{"compound": "Ni1 Pt1", "space_group": "#38", "method": "BLYP", "calculated band gap [eV]": 0.0, "lab value": "Pt0.5Ni0.5 (alloy, disordered fcc, Fm-3m): band gap = 0 eV (a metal, no gap)"}
{"compound": "Bi1 Ge2 Nb1 O6", "space_group": "#146", "method": "B1WC", "calculated band gap [eV]": 2.7}
{"compound": "Cu3 Pt4", "space_group": "#146", "system": "-0.5% uniaxial strain along [1-100]", "method": "DFT-r2SCAN", "calculated band gap [eV]": 0.0}
{"compound": "Al1 Ga1 O3", "space_group": "#62", "method": "DFT-r2SCAN", "calculated band gap [eV]": 3.5, "lab value": "Al1 Ga1 O3 (alloy, R-3c): band gap = 6.45 eV (film, XPS energy-loss onset)"}
{"compound": "S3 Sn1 Sr2", "space_group": "#71", "method": "TASK", "calculated band gap [eV]": 2.2}
{"compound": "Cr2Pt3", "space_group": "I4/mmm", "method": "WC", "calculated band gap [eV]": 0.0}
{"compound": "Al4 O12 Ti2 Zr1", "space_group": "#148", "system": "-1.5% uniaxial strain along [11-20]", "method": "DFT-HSE06", "calculated band gap [eV]": 4.8}
{"compound": "Cu1 Na5 O2 Te1", "space_group": "#123", "method": "DFT-HSE06", "calculated band gap [eV]": 2.6}
{"compound": "Sn1 Ta1 W2", "space_group": "#40", "method": "N12", "calculated band gap [eV]": 0.0}
{"compound": "As1 Bi1 O1 S2", "space_group": "#129", "method": "HSE06+D3(BJ)", "calculated band gap [eV]": 0.8}
{"compound": "Au3 In2 Ni4", "space_group": "#12", "system": "+2% biaxial strain in the (001) plane", "method": "r2SCAN+SOC", "calculated band gap [eV]": 0.0}
{"compound": "Ga4 La2 Mn1 Ni3", "space_group": "#115", "method": "DFT-HSE06", "calculated band gap [eV]": 0.0}
{"compound": "Al2 Ba1 O6 Zr1", "space_group": "#14", "system": "at 5 GPa", "method": "DFT-HSE06", "calculated band gap [eV]": 5.7}
{"compound": "Ca1 Ge1 Ni2 Si1", "space_group": "#129", "method": "DFT-HSE06", "calculated band gap [eV]": 0.0}
{"compound": "La2SbSe", "space_group": "R-3m", "method": "DFT-PBEsol", "calculated band gap [eV]": 0.0}
{"compound": "Pt1 S6 Zr2", "space_group": "#162", "method": "M06-2X", "calculated band gap [eV]": 4.3}
{"compound": "ordered Si0.5Ge0.5", "space_group": "#95", "method": "DFT-HSE06", "calculated band gap [eV]": 1.0, "lab value": "Si0.5Ge0.5 (alloy, amorphous): optical gap = 1.45 eV (film, hydrogenated a-Si,Ge:H, about 50 at.% Ge, glow discharge, Tauc plot)"}
{"compound": "Na4 O5 Te1", "space_group": "#79", "method": "DFT-HSE06", "calculated band gap [eV]": 3.5}
{"compound": "As1 Ca1 Cu4 Sb1", "space_group": "#65", "system": "at 12 GPa", "method": "DFT-HSE06", "calculated band gap [eV]": 0.0}
{"compound": "Cr1 Mn3 Nb2 Ni6", "space_group": "#12", "system": "on the lattice of Nb2CrMn3Ru6", "method": "HISS", "calculated band gap [eV]": 0.0}
{"compound": "C6H14N4O4Se2", "space_group": "#2", "method": "HSE06+D3(BJ)", "calculated band gap [eV]": 3.2}
{"compound": "CuAsS4", "space_group": "C2/m", "method": "HSE06+D3(BJ)", "calculated band gap [eV]": 0.0}
{"compound": "Ag1 Cu1 Ga1 In1 Se4", "space_group": "#82", "system": "+2% biaxial strain in the (100) plane", "method": "SOGGA", "calculated band gap [eV]": 0.0}
{"compound": "Al1 Fe2 Zn1", "space_group": "#139", "system": "spins alternating (110) planes", "method": "DFT-r2SCAN", "calculated band gap [eV]": 0.0}
{"compound": "Ag2 Se2 Sn1 Te1", "space_group": "#36", "system": "at 1.5 GPa", "method": "PBE0-1/3", "calculated band gap [eV]": 2.1}
{"compound": "Cl1 O1 Y1", "space_group": "#59", "method": "r2SCAN+D3(BJ)", "calculated band gap [eV]": 5.5}
{"compound": "La1 O8 Ta2 Y1", "space_group": "#5", "system": "+2% biaxial strain in the (001) plane, other dimensions held", "method": "HSE06@PBE", "calculated band gap [eV]": 6.0}
{"compound": "Al3 B1 Ga1 P5", "space_group": "#160", "system": "+0.5% biaxial strain in the (10-10) plane", "method": "GW (G0W0 from PBEsol)", "calculated band gap [eV]": 1.8}
{"compound": "Sc2 W1", "space_group": "#139", "method": "HSE03", "calculated band gap [eV]": 0.0}
{"compound": "Ag1 Au1 Pd2 Sn2", "space_group": "#156", "system": "on the lattice of AuPd2NiSn2", "method": "DFT (LDA)", "calculated band gap [eV]": 0.0}
{"compound": "As1 H1 Li2 S4", "space_group": "#1", "system": "on the lattice of Li2HPS4", "method": "B3LYP", "calculated band gap [eV]": 3.5}
{"compound": "Cu3 Ir2 Pt2", "space_group": "#12", "method": "DFT-HSE06", "calculated band gap [eV]": 0.0}